Calculated properties

Crystal	Symmetry	System	Theory	Remark	Result	expt.
N18 Nb1 Ta1 V16	Amm2, no. 38	-	r²SCAN	-	ρ 7.05 g/cm^3; signed distance to the hull of all other phases (positive above) 28 meV per atom; cohesive energy 6.18 eV atom⁻¹; electronic density of states at the Fermi level N(EF) 0.10 per eV per atom	-
As1 Cl1 Li6 O5	F4̄3m, no. 216	(1 1 0) surface	r²SCAN	-	E_surf 0.63 J/m²	-
grossular garnet Ca₃Al₂Si₃O₁₂	-	(1 1 0) surface	r²SCAN	may be polar	E_surf 2.28 J/m²	-
Au1 F8 Ga1	P1̄, no. 2	-	r2SCAN+rVV10	-	theoretical Eg^dir 1.98 eV	-
Po1 Te5 Y4	Pmc2₁, no. 26	-	r2SCAN+rVV10	-	bulk modulus B 57 GPa	-
barium ruthenate	P6̄m2, no. 187	-	r²SCAN	the magnetic order is undecided	maximum magnetic moment on an individual atom 0.64 Bohr magnetons; magnetisation μ0M 0.00 T	BaRuO3 (3C cubic perovskite, Pm-3m): saturation moment per atom = 0.16 μB
Sr2LaCuNi2Mo2O12	P21	-	r2SCAN+U	-	volume 12.4 A^3/atom	-
Ho1 Ir1 Pb1	P6̄2m, no. 189	-	r²SCAN	-	formation energy -0.69 eV atom⁻¹	-